Compound & Space group & System & Method & Remark & Result & experiment \\
\hline
BiPTe & P3m1 & - & LDA (VWN) & - & density of states within about 0.2 eV of the Fermi level 0.061 states/eV per atom & - \\
WMo₂VS₈ & Imm2, no. 44 & - & r2SCAN+D3(BJ) & - & energy of formation -1.03 eV/atom & - \\
TaS2 & - & sheet, -1.6% biaxial strain in its plane & DFT-r2SCAN & - & density of states within about 0.2 eV of the Fermi level 0.710 states/eV per atom; energy relative to the unstrained cell 9.580 meV/atom; mean in-plane stress, positive in tension -2.895 N/m & - \\
rhombohedral boron nitride & - & - & DFT (LDA) & - & shear modulus (Hill average) 98.67 GPa; Young's modulus (Hill average) 240.8 GPa; elastic constant C11 924.9 GPa; elastic constant C12 220.0 GPa; elastic constant C13 0.83 GPa & BN (phase not stated): Young's modulus 83 GPa (ceramic, hot pressed, about 5% porosity); BN (zincblende, F-43m): shear modulus 399 GPa (single crystal, Brillouin scattering) \\
MoP & P-6m2 & - & DFT-r2SCAN & - & resistivity times mean free path, ρλ (in the basal plane) 13.11 10⁻¹⁶ Ω m²; resistivity times mean free path, ρλ (along c) 9.184 10⁻¹⁶ Ω m² & - \\
ZnSiN2 & P3m1 & - & DFT-PBE & - & bulk modulus 167 GPa & - \\
ordered Ge₁.₅Si₁.₅N₄ & Pm, no. 6 & +2% isotropic strain within the (010) plane & HSE06@PBE & - & calculated band gap 4.39 eV & - \\
Cs₂SbNbO₆ & P4/mmm, no. 123 & - & DFT-PBEsol & - & energy of formation -1.87 eV/atom & - \\
zinc-blende ZnS & - & under biaxial strain of -3.6% in the (001) plane, other dimensions fixed & DFT-PBE & without LO-TO splitting & top optical phonon 304 cm-1 & unstrained ZnS (F-43m): highest zone-centre phonon 276.9 cm⁻¹ (inelastic neutron scattering at room temperature) \\
scheelite-type thorium orthogermanate & - & +1.5% isotropic strain within the (001) plane & DFT-PBEsol & - & mean electron mass 0.55 m_e & - \\
SnHf₃O₈ & P3m1, no. 156 & -1% isotropic strain within the (101̄0) plane & DFT-PBE & doubtful & hole mass (harmonic mean over directions) 1.845 m_e & - \\
Ni (nickel) & Fm3̄m, no. 225 & - & PET-OMat-S (machine-learned potential) & - & volume 10.8 Å³/atom & volume 10.94 Å³/atom (diffraction) \\
ordered ZnS₀.₆Se₀.₄ & R3m, no. 160 & [112̄0]–[11̄00] shear strain: +4.5% & DFT-PBEsol & - & calculated smallest direct gap 1.272 eV & - \\
Ba₂SrHf₃O₉ & P4/mmm, no. 123 & constrained to the Ba₂CaHf₃O₉ lattice & PBE0@PBE & - & calculated smallest direct gap 6.337 eV & - \\
Ca₃BiNbO₇ & I4mm, no. 107 & constrained to the Ca₃BiVO₇ lattice & DFT-PBE & - & mean distance to the nearest neighbour 2.084 Å; mean distance from the Nb site to its 6 nearest neighbours 2.015 Å & - \\
HfZrGe₂O₈ & Pmm2, no. 25 & P = 8 GPa & PBE+D3(BJ) & - & volume 10.2 Å³/atom & - \\
Ru3CoAl6 & P3m1 & - & DFT-PBEsol & - & density of states within about 0.2 eV of the Fermi level 0.504 states/eV per atom & - \\
Ga₂S₂Te & I4₁md, no. 109 & +1.2% isotropic strain within the (001) plane & HSE06@PBE & - & calculated smallest direct gap 3.102 eV & - \\
ordered Ga₀.₅Al₀.₅P & P3m1, no. 156 & under uniaxial strain of -0.8% in the [0001] direction & PET-MAD-S 1.6 (machine-learned potential) & without LO-TO splitting & top optical phonon 436 cm-1 & - \\
RhCo & P3m1 & -2.4% biaxial strain in the (0001) plane & DFT-PBEsol & - & volume 11.7 Å³/atom & - \\
AsSbSe₂Te & R3m, no. 160 & - & HSE03 & - & calculated smallest direct gap 0.456 eV & - \\
SbZn₃ & Pm3̄m, no. 221 & constrained to the TiZn₃ lattice & r2SCAN+rVV10 & - & density of states within about 0.2 eV of the Fermi level 0.283 states/eV per atom & - \\
HfNb₂MoN₄ & Cm, no. 8 & under uniaxial strain of -0.75% in the [001] direction & DFT-PBE & - & lattice constant a 12.30 Å; lattice constant b 2.995 Å; lattice constant c 5.129 Å; density 9.980 g/cm³; mean distance to the nearest neighbour 2.186 Å; shortest distance from Mo to its first shell of neighbours 2.163 Å & - \\
anti-K2NiF4-type Sr₄Sb₂O & - & [100]–[001] shear strain: +6.75% & HSE06@PBE & - & calculated smallest direct gap 1.741 eV & - \\
TiNb3Li4 & Im-3m & -1% biaxial strain in the (111) plane & MACE-MPA-0 (machine-learned potential) & - & lowest optical phonon at the zone centre (negative if imaginary) 29.23 cm⁻¹ & - \\
Ge₇Si₅ & Cm, no. 8 & -2.4% isotropic strain within the (001) plane & DFT-PBEsol & - & longest distance from Ge to its first shell of neighbours 2.450 Å; strain normal to the (001) plane 1.589 % & - \\
NbMoN₂ & P3m1, no. 156 & - & AM05 & - & energy of formation -1.02 eV/atom & - \\
K₂PbClF₆ & Fm3̄m, no. 225 & P = 2 GPa & rev-vdW-DF2 & - & calculated band gap 0.00 eV & - \\
ordered GeSe₀.₅Te₀.₅ & Cm, no. 8 & Cm atomic arrangement with 50% mixed pairs & DFT (LDA) & doubtful: it includes the strain energy of another functional's geometry & energy relative to the Cm order with 39% unlike pairs -8.873 meV/atom & - \\
ordered In₀.₅Ga₀.₅S & P6̄m2, no. 187 & - & r2SCAN+D4 & - & mean electron mass 0.19 m_e & - \\
Zr₂VIr₃Si₃ & Amm2, no. 38 & - & PET-OMat-S (machine-learned potential) & without LO-TO splitting & top optical phonon 409 cm-1 & - \\
LiCoF₄ & P2₁/c, no. 14 & under uniaxial strain of +2% in the [010] direction & SevenNet-l3i5 (machine-learned potential) & - & energy relative to the unstrained cell 0.408 meV/atom; uniaxial stress, positive in tension 0.590 GPa & - \\